First-principles data

| crystal | symmetry | system | experiment | functional | remark | result |
|---|---|---|---|---|---|---|
| rock-salt NbC | Fm-3m | (001) surface, 11.2 Å film | NbC (Fm-3m): mean surface energy = 2.35 J/m² | PBEsol | doubtful: it includes the strain energy of another functional's geometry | surface energy 1.81 J/m2 |
| Zn<sub>3</sub>Mg<sub>3</sub>S<sub>5</sub>Se | #156 | Sb<sub>Zn</sub> defect (site 1 of 3), substitution level 1/12 | - | r2SCAN+rVV10 | - | largest spin moment on one atom 0.253 μB |
| CrTe | - | (10-10) film, about 10 Å thick | - | HSE06 | - | net moment 2.00 μB/atom |
| ordered Ge<sub>1.5</sub>Sn<sub>1.5</sub>N<sub>4</sub> | #6 | Al<sub>Ge</sub> defect (site 1 of 3), substitution level 1/6 | - | r2SCAN | doubtful: the cell isn't fully relaxed | net spin moment of the cell 0.632 μB; largest spin moment on one atom 0.288 μB |
| aluminum arsenide (AlAs) | - | (110) film, ≈8 Å thick, As → P substitution at the outermost As sites | - | rVV10 | - | calculated smallest direct gap 1.654 eV |
| Ni<sub>4</sub>PdMnCo<sub>6</sub>Fe<sub>4</sub> | #69 | - | - | MACE-MPA-0 (machine-learned potential) | - | transverse speed of sound in a polycrystal 3.038 km/s; elastic Debye temperature 444.9 K |
| zirconium tin sulfide ZrSnS<sub>4</sub> | #10 | - | - | LDA | - | volume 21.4 Å³/atom |
| bismuth telluride (Bi<sub>2</sub>Te<sub>3</sub>) | #166 | sheet, thickness 1 layer | Bi2Te3 (rhombohedral tetradymite, R-3m): band gap = 0.14 eV (film, 10 layers, 300 K, ARPES) | HSE06@PBE | - | calculated band gap 1.49 eV |
| Nb<sub>2</sub>PdO<sub>3</sub>S<sub>3</sub> | #8 | sheet, thickness 1 layer | - | PBE+D3(BJ) | - | mean distance to the nearest neighbour 2.167 Å; height between the outermost atoms 3.154 Å; lattice constant a 3.054 Å; lattice constant b 16.84 Å |
| VGe2Sb | R3m | (11-20) surface, 3.6 Å film | - | PBEsol | - | mean distance to the nearest neighbour 2.409 Å; distance between the film's outermost nuclei 2.877 Å; shortest distance between two atoms 2.318 Å |
| In<sub>2</sub>Zr<sub>2</sub>CN<sub>3</sub> | #123 | - | - | PET-OMat-S (machine-learned potential) | - | volume 12.9 Å³/atom |
| Te<sub>2</sub>Se | #5 | (100)-oriented surface, 10.8 Å thin film | - | LDA+SOC | - | calculated smallest direct gap 0.488 eV |
| yttrium scandium indium nitride YSc<sub>2</sub>InN<sub>4</sub> | #119 | (100)-oriented surface, 6.9 Å thin film | - | PBEsol | - | surface energy 1.09 J/m2 |
| rock-salt indium nitride | - | Si<sub>N</sub> defect, 6.25% Si-doped | - | r2SCAN | doubtful | density of states within about 0.4 eV of the Fermi level 0.157 states/eV per atom |
| scandium antimonide (ScSb) | - | (001) film, around 12 Å in thickness | - | PBE | - | lattice constant a 4.156 Å; mean distance to the nearest neighbour 2.904 Å; height between the outermost atoms 9.150 Å |
| β-tin nitride | #176 | (0001)-oriented surface, 8.6 Å thin film | Sn3N4 (Fd-3m): ionisation energy = 5.9 eV (film) | LDA | - | ionization energy 6.04 eV |
| lanthanum ruthenium silicide LaRu<sub>2</sub>Si<sub>2</sub> | #139 | Ni<sub>Si</sub> defect, substitution level 1/10 | - | PBE | doubtful: it includes the strain energy of another functional's geometry | substitution energy 2.57 eV |
| yttrium indium aluminum nitride Y<sub>3</sub>In<sub>3</sub>Al<sub>2</sub>N<sub>8</sub> | #8 | - | - | SevenNet-0+D3(BJ) (machine-learned potential) | - | bulk modulus 166 GPa |
| Ga2TeSe | P63mc | S substituting for Se, 1 in 8 | GaTe0.5Se0.5 (alloy, monoclinic, C2/m): band gap = 1.8 eV (nanostructure, photoluminescence) | r2SCAN | - | calculated widest gap near the Fermi level 0.916 eV; calculated gap between filled and empty levels 0.916 eV |
| ordered Hf<sub>0.4</sub>Zr<sub>0.6</sub>S<sub>2</sub> | #12 | sheet, 2-layer-thick film | - | vdW-DF-cx | doubtful: differences from other cells or methods may come from unequal k-meshes, smearings or other settings | hole mass (harmonic mean over directions) 0.254 m_e |
| Fe6Co4NiPt | C2/m | - | - | BLYP | - | density of states within about 0.4 eV of the Fermi level 1.028 states/eV per atom; spin polarisation near the Fermi level -68.36 %; largest spin moment on one atom 2.753 μB |
| CaF2-type cobalt disilicide | - | (111)-oriented surface, 18.4 Å thin film | - | optB86b-vdW | doubtful: it includes the strain energy of another functional's geometry | surface energy 1.79 J/m2 |
| CrCS | #31 | (100)-oriented surface, 7.2 Å thin film | - | PBEsol | doubtful: the cell's symmetry or starting geometry may have kept it from a lower structure | work function 4.86 eV |
| tantalum niobium oxide TaNbO<sub>5</sub> | #26 | Ru<sub>Ta</sub> defect, substitution level 1/4 | - | HSEsol | - | calculated gap between filled and empty levels 1.786 eV; net spin moment of the cell 1 μB; largest spin moment on one atom 0.645 μB |